Sn4Ge2HfSiO16 (Fmmm) by LAK -> computed band gap Eg 2.50 eV
VOCl (Pmmn), -0.8% biaxial strain in the (001) plane by vdW-DF2 -> computed band gap Eg 0.00 eV; vs expt.: VOCl (Pmmn): optical gap = 2.1 eV (roughly, at an unstated temperature, by optical absorption, on thin flakes)
hafnium titanate (P4/nbm) by revPBE -> computed band gap Eg 3.06 eV; vs expt.: HfTiO4 (orthorhombic, Pbcn): optical gap = 3.42 eV (film, annealed, indirect allowed transition, XPS Hf:Ti 0.38:0.62, optical absorption)
rocksalt lithium chloride (Fm-3m), -2% biaxial strain in the (110) plane by GW (G0W0@PBE) -> computed band gap Eg 9.27 eV; vs expt.: unstrained LiCl (NaCl structure, Fm-3m): band gap = 9.4 eV